Calculations on BeCd3S2Se2 (P3m1, no. 156) with PET-OMAD-S (machine-learned potential) yield a volume per atom of 23.6 A^3/atom. With PET-OMat-S (machine-learned potential), we obtain for the Pd-Co compound PdCo5 (P-6m2, no. 187) (biaxially strained by -2.4% in the (11-20) plane) a volume per atom of 11.4 A^3/atom. In experiments on unstrained MoP (P-6m2), the volume is 14.35 Å³/atom (diffraction). Calculations on MoP (P-6m2) (+1.2% uniaxial strain along [11-20]) with DFT-PBE yield a volume per atom of 14.6 A^3/atom. In the lab, unstrained SiO2 (C2221) shows a volume of 15.08 Å³/atom (diffraction). With MACE-MPA-0 (machine-learned potential), we obtain for orthorhombic tridymite (SiO2) (C222_1, no. 20) (+4.5% uniaxial strain parallel to [010]) a volume per atom of 16.3 A^3/atom. With r2SCAN+D3(BJ), we obtain for the hafnium zirconium chloride HfZrCl8 (P2, no. 3) a volume per atom of 27.1 A^3/atom. With GFN1-xTB (tight binding), we obtain for the gallium aluminum arsenide Ga7AlAs8 (Pm, no. 6) a volume per atom of 23.7 A^3/atom. Calculations on Ti2CN (P4/mmm, no. 123) with DFT-PBE yield a volume per atom of 9.8 A^3/atom. With PBE+D3(BJ), we obtain for W2S3Se (P3m1) (+2% uniaxial strain along [11-20]) a volume per atom of 18.2 A^3/atom.